With PBEsol, we obtain for ScCu4Cd in #216 (remark: without LO-TO splitting) a highest phonon wavenumber at q = 0 (without LO–TO splitting) of 315 1/cm.
With HISS, we obtain for Ba2AgCu in #160 (remark: without LO-TO splitting) a highest phonon wavenumber at q = 0 (without LO–TO splitting) of 123 1/cm.
With r2SCAN, we obtain for SrPtSn2Si in #107 (remark: without LO-TO splitting) a highest phonon wavenumber at q = 0 (without LO–TO splitting) of 357 1/cm.
As measured, unstrained CsO (Immm) has a highest zone-centre phonon of 742.5 cm⁻¹ (powder, Raman). With PBEsol, we obtain for cesium peroxide (CsO) in #64 (+2.25% strain along [010], no Poisson relaxation) (remark: without LO-TO splitting) a highest phonon wavenumber at q = 0 (without LO–TO splitting) of 833 1/cm.
Calculations on TaNb2Ga in P4/mmm with HSE06 (remark: without LO-TO splitting) yield a highest phonon wavenumber at q = 0 (without LO–TO splitting) of 231 1/cm.
With HSE06, we obtain for K2AgIrCl6 in #164 (uniaxial strain ε = +0.5% along [1-100]) (remark: without LO-TO splitting) a highest phonon wavenumber at q = 0 (without LO–TO splitting) of 323 1/cm.
Calculations on Sm3CoSn in #221 with PET-OMat-S (machine-learned potential) (remark: without LO-TO splitting) yield a highest phonon wavenumber at q = 0 (without LO–TO splitting) of 158 1/cm.
With PET-OMat-S (machine-learned potential), we obtain for YNiAs in #194 (remark: without LO-TO splitting) a highest phonon wavenumber at q = 0 (without LO–TO splitting) of 262 1/cm.